Simulation summary

compound & symmetry & system & functional & result & measured \\
\hline
GeBi$_2$Te$_4$ & R-3m & - & vdW-DF3-opt1 & calculated widest band gap in the vicinity of the Fermi level 0.651 eV; calculated electronic gap between occupied and empty levels 0.651 eV & band gap 0.18 eV \\
WTiK$_2$N$_4$ & I-4 & neutral vacancy on the N sublattice, 40-atom simulation cell & DD-RSH-CAM & calculated widest band gap in the vicinity of the Fermi level 2.091 eV; calculated electronic gap between occupied and empty levels 0.938 eV; net spin magnetization integrated over the cell 1 Bohr magnetons; maximum atom-resolved spin moment 0.237 Bohr magnetons & - \\
YHBrI & P-6m2 & La on the Y site (site 2 of 2), 1 out of 8 & optB88-vdW & calculated widest band gap in the vicinity of the Fermi level 2.944 eV; calculated electronic gap between occupied and empty levels 2.944 eV & - \\
BaCu$_2$SnS$_4$ (CBTS) & P3$_1$21 & As on the S site (site 1 of 2), 1 out of 12 & GGA-PBEsol & calculated widest band gap in the vicinity of the Fermi level 0.207 eV; calculated electronic gap between occupied and empty levels 0.000 eV & undoped BaCu2SnS4 (P3221): band gap 1.88 eV (UV-vis diffuse reflectance) \\
cubic cadmium peroxide & Pa-3 & neutral Li interstitial, 24-atom simulation cell & TPSS & calculated widest band gap in the vicinity of the Fermi level 0.563 eV; calculated electronic gap between occupied and empty levels 0.563 eV & - \\
SrGeV$_2$O$_8$ & P-3 & neutral vacancy on the vanadium sublattice, 36-atom simulation cell & DD-RSH-CAM & calculated widest band gap in the vicinity of the Fermi level 4.324 eV; calculated electronic gap between occupied and empty levels 4.324 eV; net spin magnetization integrated over the cell 1 Bohr magnetons; maximum atom-resolved spin moment 0.771 Bohr magnetons & - \\
LiNbO3-type zinc metastannate & R3c & Pd on the Zn site, 1 out of 8 & HSE & calculated widest band gap in the vicinity of the Fermi level 1.988 eV; calculated electronic gap between occupied and empty levels 1.988 eV; net spin magnetization integrated over the cell 2 Bohr magnetons; maximum atom-resolved spin moment 1.386 Bohr magnetons & undoped ZnSnO3 (R3c): band gap 3.4 eV \\
TiBaF$_5$ & C2/c & neutral vacancy on the F sublattice (site 2 of 3), 42-atom simulation cell & B1WC & calculated widest band gap in the vicinity of the Fermi level 4.412 eV; calculated electronic gap between occupied and empty levels 0.964 eV; net spin magnetization integrated over the cell 7 Bohr magnetons; maximum atom-resolved spin moment 1.539 Bohr magnetons & - \\
Zn$_3$HgSeTe$_3$ & P3m1 & I on the Te site (next to 1 Hg and 3 Zn), 1 out of 12 & HSE & calculated widest band gap in the vicinity of the Fermi level 0.713 eV; calculated electronic gap between occupied and empty levels 0.000 eV & - \\
ordered Cd$_{0.5}$Zn$_{0.5}$O & P-4m2 & - & HSE & calculated widest band gap in the vicinity of the Fermi level 1.438 eV; calculated electronic gap between occupied and empty levels 1.438 eV & - \\
ZnCu$_2$SiS$_3$Se & Cm & Cd on the Cu site, 1 out of 8 & HSE & calculated widest band gap in the vicinity of the Fermi level 1.952 eV; calculated electronic gap between occupied and empty levels 0.000 eV & - \\
NiRe2O8 & P-3m1 & Tc substituting for Re, 1 in 6 & DD-RSH-CAM & calculated widest band gap in the vicinity of the Fermi level 6.157 eV; calculated electronic gap between occupied and empty levels 6.157 eV; net spin magnetization integrated over the cell 6 Bohr magnetons; maximum atom-resolved spin moment 1.856 Bohr magnetons & - \\